Simulation summary

beta-Ti3Au (space group Pm-3n) was studied in HSE06+D3, where its formation energy from the elements equals -0.38 eV atom⁻¹. Within vdW-DF-cx, Be4Si2O7(OH)2 (space group Cmc21) is found to have an elastic stiffness coefficient c33 of 219 GPa, an elastic stiffness coefficient c44 of 89.5 GPa and an elastic stiffness coefficient c66 of 60.5 GPa. Within r2SCANh, gillespite I (BaFeSi4O10) (remark: in its own antiferromagnetic order) is found to have a net magnetization of 0.00 μB per atom. Within revPBE+D3, wurtzite ZnO is found to have a formation energy from the elements of -1.33 eV atom⁻¹. In experiments on it, the formation enthalpy is -348.28 kJ/mol (298.15 K). enargite-type Cu3PS4 was studied in r2SCAN+rVV10, where its a equals 7.185 Å, its unit-cell edge length b equals 6.264 Å and its length of lattice vector c equals 6.019 Å. Measurements on it find a = 7.282, b = 6.339, c = 6.075 Å (diffraction, on the paper's own axes). Within revPBE+D3, eulytite (Bi4Si3O12) is found to have a formation energy from the elements of -1.99 eV atom⁻¹. Within BLYP, olivine LiNiPO4 is found to have a volume of 10.4 Å³/atom. Measurements on it find a volume of 9.81 Å³/atom (diffraction). Within DFT (PBEsol), YCu2 (space group Imma) is found to have a G_iso of 22.9 GPa, an isotropic modulus of elasticity E of 63.5 GPa, an isotropic Poisson's ratio of 0.387, an elastic stiffness coefficient c11 of 145 GPa, an elastic stiffness coefficient c12 of 66.7 GPa and an elastic stiffness coefficient c13 of 97.9 GPa. C54 TiSi2 (space group Fddd) was studied in B3LYP, where its G_iso equals 105 GPa, its isotropic modulus of elasticity E equals 250 GPa, its isotropic Poisson's ratio equals 0.190, its elastic stiffness coefficient c11 equals 278 GPa, its elastic stiffness coefficient c12 equals 12.0 GPa and its elastic stiffness coefficient c13 equals 108 GPa. Measurements on it find a shear modulus of 116.9 GPa (single crystal, Hill average of Nakamura's measured elastic constants), a Young's modulus of 255.6 GPa (ceramic, 293 K, hot pressed, grain size 20-30 um) and a Poisson's ratio of 0.24. Within HSE06+D3, alpha-LiIO3 is found to have a volume of 12.6 Å³/atom. In experiments on it, the volume is 13.44 Å³/atom (diffraction). PbCl2-type ThS2 was studied in BLYP, where its volume equals 24.1 Å³/atom. Experimentally, ThS2 (Pnma) has a volume of 22.25 Å³/atom (diffraction). Within DFT-LDA, rock-salt CaSe (space group Fm-3m) (remark: of the electrons alone, at long wavelengths) is found to have a refractive index (RI) of 2.45 and a linear birefringence of 0.000. Measurements on it find a refractive index of 2.274 (B1, at 589 nm). chromite (FeCr2O4) was studied in HSE06+D3 (remark: D3 may have made this false), where its G_iso equals 68.6 GPa, its isotropic modulus of elasticity E equals 185 GPa, its isotropic Poisson's ratio equals 0.349, its elastic stiffness coefficient c11 equals 266 GPa, its elastic stiffness coefficient c12 equals 175 GPa and its elastic stiffness coefficient c13 equals 175 GPa. Experiment gives it a shear modulus of 104.9 GPa (chromite, spinel, single crystal, 298 K), a C11 of 322.5 GPa (chromite, single crystal, 298 K) and a C12 of 143.7 GPa (chromite, single crystal, 298 K). Within revPBE, YbCl2 (space group Pbca) is found to have an a of 6.869 Å, a unit-cell edge length b of 13.532 Å and a length of lattice vector c of 7.065 Å. In the lab, it shows a = 6.7, b = 13.18, c = 6.96 Å (diffraction, on the paper's own axes). Ca4GdO(BO3)3 (space group Cm) was studied in DFT (PBE), where its high-frequency dielectric constant ε_∞ equals 3.23. Within QSGW, cubic perovskite BaZrO3 (on the r2SCAN structure) is found to have a computed bandgap energy of 6.41 eV. When it is measured, the band gap is 5.3 eV (cubic perovskite).